First-principles data

Formula; Space group; Case; lab value; Method; Remark; Result
chromium diboride (CrB2); R-3m; (10-10) in-plane biaxial strain of +2.4%; -; r2SCAN; -; "density of states within about 0.2 eV of the Fermi level 0.396 states/eV per atom; energy relative to the unstrained cell 19.43 meV/atom; mean in-plane stress, positive in tension 16.03 GPa"
PtGe7SeTe7; Cm; -; -; PBEsol; -; formation energy -0.1 eV/atom
Rb2Hg3Ti2S8; P-1; -; -; PBEsol; -; bulk modulus 18 GPa
AuTaBr6; R-3; -; -; SevenNet-0 (machine-learned potential); -; volume 31 Å³/atom
SrSnHf2O6; R3; -; -; HSE06; -; "computed smallest direct gap 4.247 eV; hole mass (harmonic mean over directions) 1.028 m_e"
TaNb3As2N2; Cm; -; -; HSEsol; -; computed band gap 0.0 eV
Ca2FeO3Cl; P4/nmm; under biaxial strain of +2% in the (001) plane, other dimensions fixed; Ca2FeO3Cl (P4/nmm): ordered moment 3.89 μB (for Fe, at 4 K, by neutron diffraction, on a powder); PBEsol; -; "density of states within about 0.4 eV of the Fermi level 0.384 states/eV per atom; spin polarisation near the Fermi level -69.29 %; largest spin moment on one atom 3.433 μB; energy relative to the unstrained cell 7.533 meV/atom; mean in-plane stress, positive in tension 4.678 GPa"
MoRuIrO6; P3m1; under biaxial strain of -3.6% in the (0001) plane, other dimensions fixed; -; r2SCAN; -; magnetic moment 0.2 μB/atom
Co4Al3Ge; Pmmm; -; -; PBEsol; -; volume 11 Å³/atom
Ti6AlSn; Pmm2; -; -; OFR2; doubtful: it includes the strain energy of another functional's geometry; formation energy -0.3 eV/atom
B7P3As2Sb2; R3m; -; -; r2SCAN; -; volume 14 Å³/atom
WMn4Al; F-43m; -; -; HSE03; -; computed band gap 0.0 eV
Au6InSb; Pmm2; -1.5% [100] uniaxial strain; -; PBEsol; -; computed band gap 0.0 eV
niobium trisulfide-I; P-1; applied [100]–[010] shear of +1.5%; -; GFN1-xTB (tight binding); doubtful; "energy relative to the unstrained cell 0.318 meV/atom; shear stress 0.416 GPa"
AgNCO; Cmcm; at 2 GPa; AgNCO (Cmcm) at ambient pressure: optical gap 4.0 eV (optical); HSE06+D3; doubtful: it relaxed to a cell whose proportions differ from the given one's by over 8%; computed band gap 3.3 eV
Zr2CoNiSb2; P-4m2; -; -; PBEsol; -; volume 18 Å³/atom
Ga5N2PSb2; R3m; -; -; LDA; -; density of states within about 0.2 eV of the Fermi level 0.157 states/eV per atom
YAgSe2; C2/m; in the YAgS2 lattice; -; r2SCAN; -; "mean distance to the nearest neighbour 2.622 Å; mean distance from the Se site to its 5 nearest neighbours 2.730 Å"
Pd2CuSn; P4/mmm; -; -; rev-vdW-DF2; -; volume 16 Å³/atom
TaNbRuCo3; R3m; (11-20) in-plane biaxial strain of +2.4%; -; SCAN+rVV10; -; computed band gap 0.0 eV
Ag2P2O7; C2/m; -; -; HSE06; -; computed band gap 0.4 eV
HfTi3Si2C6; P3m1; +1.6% uniaxial strain along [11-20]; -; MACE-MPA-0 (machine-learned potential); -; volume 13 Å³/atom
TiBi; P213; -; -; vdW-DF-cx; -; density of states within about 0.2 eV of the Fermi level 0.618 states/eV per atom
C12H10As2Te2; P1; -; -; r2SCAN+D3(BJ)-ATM+SOC; -; electron effective mass 2.28 m_e